Computed values

* trigonal SnO2 (tin(IV) oxide) [P321]: r²SCAN shear modulus 93 GPa, Young's modulus 242 GPa [lab value: SnO2 (P42/mnm): shear modulus = 98 GPa (polycrystal, ultrasonic), Young's modulus = 236 GPa (298 K)]
* cation-ordered wurtzite Zn3WN4: G0W0 with spin-orbit coupling calculated band gap 3.8 eV [lab value: band gap = 4.0 eV (powder, diffuse reflectance)]
* tetragonal Sr4CaSi2Sb [I4/mcm]: r²SCAN (remark: the magnetic order is undecided) largest atomic moment 0.05 μB, magnetisation 0.04 T, size of the spin polarisation at Fermi level 37 %
* orthorhombic TiV5W3Ag [Cmme]: r²SCAN formation energy 0.0 eV/atom